Computed values

MACE-MPA-0 (machine-learned potential) predicts that B32 LiGa (ε_biax = -2% in the (001) plane) has a volume of 15 Å³ per atom. Measurements on unstrained LiGa (Fd-3m) find a volume of 14.54 Å³/atom (diffraction). DFT (LDA) predicts that ordered Sc0.5Al0.5N [P4/mmm] ([110] axis strained uniaxially by +3.6%) has a volume of 10 Å³ per atom. RPBE predicts that zincblende BN (ε_biax = +2% in the (001) plane) has a volume of 6 Å³ per atom. When unstrained BN (F-43m) is measured, the volume is 5.91 Å³/atom (diffraction). DFT (PBEsol) predicts that the sodium lithium fluoride NaLi2F3 [Immm] has a volume of 10 Å³ per atom. DFT (LDA) gives the lutetium indium carbide Lu3InC [Pm-3m] a volume of 20 Å³ per atom. r²SCAN+SOC gives TaScS2 [P-6m2] a volume of 20 Å³ per atom. DFT (PBEsol) gives rutile SnO2 [P42/mnm] (+1.5% biaxial strain in the (001) plane) a volume of 12 Å³ per atom. When unstrained SnO2 (P42/mnm) is measured, the volume is 11.91 Å³/atom (diffraction). Vashishta (force field) gives zinc-blende InP [F-43m] (+1.5% biaxial strain in the (001) plane) a volume of 26 Å³ per atom. In experiments on unstrained InP (F-43m), the volume is 25.41 Å³/atom (diffraction). DFT (r2SCAN) predicts that Ti2VCN2 [P3m1] has a volume of 9 Å³ per atom. DFT (LDA) gives Li [Im-3m] a volume of 19 Å³ per atom. As measured, it has a volume of 21.61 Å³/atom (293 K, diffraction). DFT (PBE) gives CuAu-I ordered InGaAs2 [P-4m2] a volume of 27 Å³ per atom. PET-OMat-S+D3(BJ) (machine-learned potential) gives beta-ZrNCl (at 6 GPa) a volume of 16 Å³ per atom. In the lab, ZrNCl (R-3m) at ambient pressure shows a volume of 17.29 Å³/atom (diffraction). EAM (force field) gives 2H-Ag (ε_biax = -0.5% in the (0001) plane) a volume of 17 Å³ per atom. When unstrained Ag (P63/mmc) is measured, the volume is 17.81 Å³/atom (diffraction). DFT (PBEsol) gives ilmenite CdSnO3 [R-3] a volume of 13 Å³ per atom. DFT (PBEsol) gives the scandium yttrium nitride Sc2YN3 [I4/mmm] a volume of 12 Å³ per atom. DFT (PBEsol) predicts that CdHgS2 [P3m1] (at 4 GPa) has a volume of 24 Å³ per atom.